According to r²SCAN+rVV10, BaInAlSe<sub>4</sub> (Ama2) has a theoretical density of 4.73 g/cc and a cohesive energy (E<sub>coh</sub>) of 4.15 eV atom⁻¹.
According to r2SCAN, CdS2O7 (C2) has a cell volume per atom of 14.0 Å³/atom.
At the r²SCAN+U level, Cd2FeOCl5 (C2/m) shows a theoretical density of 3.29 g/cc and an energy above the lowest-energy combination of other phases of 119 meV atom⁻¹.
According to PBE force theorem, Monte Carlo, CrVWO<sub>6</sub> (P4<sub>2</sub>nm) (transition: Néel) has a Néel temperature from the magnetic force theorem of 153 K.
According to PBEsol, Ni<sub>4</sub>RhTe<sub>4</sub> (Fm-3m) has a theoretical density of 7.85 g/cc and a density of states at the Fermi energy of 1.20 per eV per atom.
Experimentally, BaMo(PO4)2 (C2/m) has a volume of 14.06 Å³/atom (diffraction). At the r²SCAN+rVV10 level, BaMo(PO<sub>4</sub>)<sub>2</sub> (C2/m) shows a cell volume per atom of 13.9 Å³/atom.
At the r²SCAN+rVV10 level, SrCuInS<sub>3</sub> (Cmcm) shows a bulk modulus K of 64 GPa.
At the r²SCAN+rVV10 level, HgBrCl (Cmc2<sub>1</sub>) shows a magnetization M of 0.00 μ_B/atom.
Experimentally, KInSnS4 (trigonal) has a density of 3.4399 g/cm³ (calculated from X-ray cell). According to PBE, KInSnS<sub>4</sub> (P2<sub>1</sub>/m) has a theoretical density of 3.44 g/cc, an energy above the lowest-energy combination of other phases of -24 meV atom⁻¹ and a cohesive energy (E<sub>coh</sub>) of 3.39 eV atom⁻¹.
At the r2SCAN level, potassium tetrafluoroaluminate (KAlF<sub>4</sub>) (P4/mbm) shows a theoretical density of 3.03 g/cc, an energy above the lowest-energy combination of other phases of -4 meV atom⁻¹ and a cohesive energy (E<sub>coh</sub>) of 4.97 eV atom⁻¹.
At the r2SCAN level, ZrMn<sub>6</sub>Fe<sub>2</sub>Sn<sub>4</sub> (P6/mmm) shows a highest magnetic moment on any atom of 3.61 Bohr magnetons, a magnetic polarization J of 1.36 T, a Fermi-level spin polarization magnitude of 11 % and an energy by which FM order is favored over the best competing order of 4 meV per magnetic atom.
According to HSE06, lithium orthozirconate (Li<sub>4</sub>ZrO<sub>4</sub>) (Cmcm) has a calculated smallest valence-to-conduction band separation at the same k-point of 6.34 eV.